DFT results

Compound & Space group & System & Functional & Remark & Result & experiment \\
\hline
Ca$_{3}$La$_{4}$ & - & (101)-oriented film, parent-cubic {771} orientation, with a thickness of about 11 Å & r2SCAN & - & work function 2.8 eV & - \\
AsP & No. 10 & two-dimensional crystal, 1L & rVV10 & - & cleavage energy 0.4 J/m2 & - \\
ScIrO$_{4}$ & No. 14 & Pd$_\text{Ir}$, 1-in-8 replacement & BLYP & doubtful: it includes the strain energy of another functional's geometry & substitution energy 1.7 eV & - \\
Nb$_{5}$WMn$_{4}$ & No. 123 & - & PBEsol & - & elastic constant C33 422.9 GPa; elastic constant C44 56.45 GPa; Poisson's ratio (Hill average) 0.346; longitudinal speed of sound in a polycrystal 5.892 km/s; transverse speed of sound in a polycrystal 2.858 km/s; elastic Debye temperature 392.4 K & - \\
HfFeGe & No. 129 & (001) face, film thickness 6.2 Å & r2SCAN+rVV10 & - & surface energy 1.4 J/m2 & - \\
Sc$_{5}$IrZn$_{4}$ & No. 123 & - & HSE06 & doubtful: it includes the strain energy of another functional's geometry & formation energy -0.6 eV/atom & - \\
Ca2MgAsSb & Cmc21 & Sc substituting for Ca (9-fold site), 1 in 12 & r2SCAN+rVV10 & - & substitution energy 1.2 eV & - \\
Au$_{7}$Zn & No. 225 & Hg$_\text{Zn}$, 1-in-4 replacement & PBEsol & - & density of states within about 0.4 eV of the Fermi level 0.309 states/eV per atom & - \\
Cu$_{2}$AgTaSSe$_{3}$ & No. 8 & - & PBEsol & - & bulk modulus 35 GPa & - \\
Ba2LuSbO6 & Fm-3m & neutral Sb vacancy, 40-atom cell & HISS & - & calculated widest gap near the Fermi level 2.549 eV; calculated gap between filled and empty levels 0.000 eV; net spin moment of the cell 5 μB; largest spin moment on one atom 0.755 μB & - \\
LiAuP2 & C2/m & - & PBEsol & without LO-TO splitting & highest zone-center phonon frequency 486 cm-1 & - \\
alpha-FeSi$_{2}$ & - & Ni$_\text{Si}$, 1-in-16 replacement & PBEsol & - & density of states within about 0.4 eV of the Fermi level 0.399 states/eV per atom & - \\
Zn$_{4}$SnSiGe$_{2}$P$_{8}$ & No. 8 & - & PET-OMAD-S (machine-learned potential) & - & transverse speed of sound in a polycrystal 2.982 km/s; elastic Debye temperature 363.8 K & - \\
Ir$_{4}$Zn$_{5}$ & No. 139 & (110) face, film thickness 22.5 Å & PBEsol & - & work function 5.2 eV & - \\
Ba$_{2}$GaSnAs & No. 11 & (010) face, film thickness 9.2 Å & HSE12 & - & electron affinity 2.9 eV & - \\
1T-TiTe$_{2}$ & No. 164 & Ge$_\text{Ti}$, x_Ge = 5.56% & rVV10 & - & density of states within about 0.4 eV of the Fermi level 0.524 states/eV per atom & - \\
stannite Cu2CdSiTe4 & I-42m & Co substituting for Cd, 1 in 4 & r2SCAN & - & net spin moment of the cell 3 μB; largest spin moment on one atom 2.327 μB & - \\
gamma-CuI & No. 216 & - & r2SCAN & - & volume 27 Å³/atom & volume = 29.08 Å³/atom (diffraction) \\
Ti4N2PSb & P-6m2 & Se substituting for P, 1 in 4 & HSE06 & doubtful: it includes the strain energy of another functional's geometry & substitution energy 0.0 eV & - \\
MgAu$_{2}$F$_{8}$ & No. 12 & - & r2SCAN+D3(BJ) & - & formation energy -1.9 eV/atom & - \\
Nb$_{2}$Mo$_{3}$ & No. 12 & - & r2SCAN & - & shortest distance between two atoms 2.689 Å & - \\
Ni$_{8}$SnAs$_{2}$ & No. 2 & (100) face, film thickness 12.3 Å & MS-PBEl & - & density of states within about 0.2 eV of the Fermi level 0.700 states/eV per atom & - \\
Co$_{3}$Pt$_{2}$NiSi$_{3}$ & No. 156 & (11$\bar{2}$0) face, film thickness 3.8 Å & PBEsol & - & surface energy 2.1 J/m2 & - \\
Sc2InS & R-3m & - & MACE-MPA-0 (machine-learned potential) & - & bulk modulus 76 GPa & - \\